Formula & Space group & Case & Theory & Remark & Result & measured \\
\hline
Zn2SeS & P-4m2 & +1% biaxial strain in the (001) plane & GW (G₀W₀@PBE) & - & calculated band gap 2.63 eV & - \\
NbAl$_5$ & P6$_3$22 & - & r2SCAN & without LO-TO splitting & highest optical phonon frequency at Γ 378 cm-1 & - \\
Cr$_2$TlO$_5$ & Pmn2$_1$ & - & PBE+U & - & length of lattice vector a 3.880 Å; unit-cell edge length b 6.910 Å; lattice constant c 10.34 Å & - \\
In2Si2O7 & C2/m & at 6 GPa & PBEsol & without LO-TO splitting & highest optical phonon frequency at Γ 1161 cm-1 & In2Si2O7 (C2/m) at ambient pressure: highest zone-centre phonon = 1175 cm⁻¹ (infrared spectroscopy) \\
K$_4$NiAs$_2$ & Cmcm & - & PBE & - & volume 32.8 A^3/atom & - \\
ordered Sc$_{0.25}$In$_{0.25}$Al$_{0.5}$N & I$\bar{4}$ & +2% biaxial strain in the (001) plane & LDA & - & E$_{strained}$ − E$_{unstrained}$ 5.088 meV atom⁻¹; mean in-plane stress (negative in compression) 3.240 GPa & - \\
ZnGeN2 & R3m & - & PBEsol & - & lowest optical phonon frequency at Γ (imaginary shown as negative) 113.7 cm-1 & - \\
ordered GaP$_{0.5}$As$_{0.25}$Sb$_{0.25}$ & Pmm2 & - & SevenNet-0+D3(BJ) (machine-learned potential) & without LO-TO splitting & highest optical phonon frequency at Γ 332 cm-1 & - \\
CoPt2Cu & I-4m2 & - & WC & - & net magnetization 0.59 Bohr magnetons per atom & - \\
Ge$_2$BiSb$_3$Te$_8$ & C222 & - & PET-MAD-S 1.6 (machine-learned potential) & without LO-TO splitting & highest optical phonon frequency at Γ 152 cm-1 & - \\
ordered Cu$_3$Sn$_{0.5}$Ge$_{0.5}$ & Pmm2 & -0.8% uniaxial strain along [010] & PBE & - & volume 13.8 A^3/atom & - \\
Ni$_4$Cd$_3$Ge$_3$ & P2/m & - & PBE & doubtful: it includes the strain energy of another functional's geometry & formation energy per atom -0.12 eV/atom & - \\
Fe$_4$Co$_3$Pd & Im$\bar{3}$m & - & PBEsol & - & elastic stiffness coefficient c$_{44}$ 133.3 GPa; largest atomic spin magnetic moment 2.777 Bohr magnetons & - \\
BiOBr & Pnma & +2.25% biaxial strain in the (001) plane & PBEsol & - & lowest optical phonon frequency at Γ (imaginary shown as negative) 33.56 cm-1; ⟨ε$_∞$⟩ 6.569; directionally averaged long-wavelength refractive index 2.563 & BiOBr (layered BiOBr, P4/nmm): refractive index = 2.2 (nanostructure, at 1550 nm, in the basal plane, spectral ellipsometry) \\
Hf$_2$NbCN$_2$ & Imm2 & - & PET-MAD-S 1.6 (machine-learned potential) & - & G$_{VRH}$ 134.4 GPa; modulus of elasticity (Hill average) 335.4 GPa; Poisson's ratio (Voigt–Reuss–Hill average) 0.247; longitudinal sound velocity v$_l$ (polycrystalline) 5.864 km/s; polycrystalline transverse sound velocity 3.397 km/s; Debye temperature Θ$_D$ from the average sound velocity 495.3 K & - \\
ordered Cd$_{0.5}$Zn$_{0.5}$Ge$_2$O$_5$ & Amm2 & -2.4% biaxial strain in the (001) plane & PET-OMAD-S+D3(BJ) (machine-learned potential) & doubtful: it relaxed to a cell whose proportions differ from the given one's by over 8% & E$_{strained}$ − E$_{unstrained}$ 8.290 meV atom⁻¹; mean in-plane stress (negative in compression) -5.085 GPa & - \\
In3GaSe3S & P3m1 & -4.5% biaxial strain in the (0001) plane, other dimensions held & PBE+D3(BJ) & without LO-TO splitting & highest optical phonon frequency at Γ 303 cm-1 & - \\
WMo$_2$Si$_6$ & C222 & -0.8% uniaxial strain along [001] & PBEsol & - & E$_{strained}$ − E$_{unstrained}$ 1.064 meV atom⁻¹; σ (uniaxial, tension positive) -3.119 GPa & - \\
Ga$_2$YN$_3$ & Immm & on the lattice of Sc2YN3 & PBE & - & average nearest-neighbor distance 2.213 Å; ⟨d$_{NN}$⟩ (Ga site, 6-fold coordination) 2.289 Å & - \\
ordered GaHf$_{0.5}$Zr$_{0.5}$P$_2$F & Imm2 & - & PBEsol & - & length of lattice vector a 3.817 Å; unit-cell edge length b 14.89 Å; lattice constant c 6.615 Å; calculated density 5.046 g/cm^3; average nearest-neighbor distance 2.329 Å; shortest bond length from F to its first coordination sphere 2.203 Å & - \\
ordered Sn$_{0.75}$Si$_{0.25}$O$_2$ & Pmmm & -2% biaxial strain in the (010) plane & r2SCAN+rVV10 & - & calculated direct gap E$_g$,dir 1.879 eV & - \\
TiO2-II & Pbcn & - & r2SCAN & - & volume 10.2 A^3/atom & TiO2 (P42/mnm): volume = 10.41 Å³/atom (diffraction) \\
NiTaO$_4$ & Cmmm & - & PBE & - & bulk modulus B 138 GPa & - \\
paraelectric LiNbO$_3$ & - & +1% uniaxial strain along [1-100] & HSE06@PBE & - & calculated direct gap E$_g$,dir 4.582 eV & unstrained LiNbO3 (R3c): smallest direct gap = 3.8 eV (single crystal, optical absorption) \\